| crystal | symmetry | case | theory | remark | result | lab value |
|---|---|---|---|---|---|---|
| Cu3Sn | P63/mmc | Cd substituting for Sn, 1 in 6 | DFT (LDA) | doubtful: it includes the strain energy of another functional's geometry | substitution energy 0.1 eV | - |
| ZrTiSn2 | Pmn21 | (100) surface, 4.2 Å film | DFT-r2SCAN | doubtful: it includes the strain energy of another functional's geometry | surface energy 1.1 J/m2 | - |
| Zr10SiAsSb6 | P-31m | - | DFT-PBE | doubtful: it includes the strain energy of another functional's geometry | formation energy -0.8 eV/atom | - |
| chalcopyrite silver aluminum selenide | - | - | MACE-MPA-0 (machine-learned potential) | - | volume 25 Å³/atom | volume = 23.83 Å³/atom (diffraction) |
| Cd₅HgS₆ (cadmium mercury sulfide) | Pm | indium on the cadmium site (site 1 of 5), 1 out of 10 | DFT-PBEsol | - | substitution energy 0.6 eV | - |
| ordered Si₀.₅Ge₀.₅ | Imm2 | arsenic on the germanium site, -1.2% biaxial strain in the (110) plane, 1/16 doping | DFT-PBE | - | calculated widest gap near the Fermi level 0.370 eV; calculated gap between filled and empty levels 0.000 eV | Si0.5Ge0.5 (alloy, amorphous): optical gap = 1.43 eV (film, hydrogenated a-Si,Ge:H, about 50 at.% Ge, magnetron sputtered, Tauc plot) |
| HfTaNbC₃ (hafnium tantalum niobium carbide) | I4mm | - | DFT-PBE | without LO-TO splitting | highest zone-center phonon frequency 631 cm-1 | - |
| MoSSe | - | sheet | DFT-r2SCAN | - | ionization energy 5.8 eV | - |
| L12 Ni₃Fe | - | (111) facet, 4.0 Å slab | WC | - | density of states within about 0.2 eV of the Fermi level 1.137 states/eV per atom; largest spin moment on one atom 2.839 μB | - |
| BeZnO₂ (beryllium zinc oxide) | P3m1 | lithium on the beryllium site, 1 out of 9 | DFT-PBE | - | lattice constant a 2.997 Å; lattice constant c 5.011 Å; mean distance from the doped site to its 4 nearest neighbours 2.004 Å; change in volume per atom 1.713 % | - |
| chromium niobate | I-4m2 | (100) facet, 5.8 Å slab | DFT-r2SCAN | - | surface energy 1.3 J/m2 | - |
| ordered GaTe₀.₅Se₀.₅ | R3m | sheet, 2-layer | PET-OMAD-S+D3(BJ) (machine-learned potential) | - | cleavage energy 0.5 J/m2 | - |
| ordered Mg₀.₇₅Cd₀.₂₅ | Pm-3m | (111) facet, 5.0 Å slab | DFT-r2SCAN | doubtful | density of states within about 0.2 eV of the Fermi level 0.385 states/eV per atom | - |
| Ga₃Al₂InSb₆ (gallium aluminum indium antimonide) | Cm | - | MACE-MPA-0 (machine-learned potential) | - | volume 25 Å³/atom | - |
| lead(II) oxide | Pmn2₁ | sheet, 1L | HSE06@PBE | - | calculated band gap 3.2 eV | bulk PbO (phase not stated): band gap = 2.8 eV |
| Li₄CuAg₃S₄ (lithium copper silver sulfide) | I-42m | - | DFT-HSE06 | - | calculated band gap 1.4 eV | - |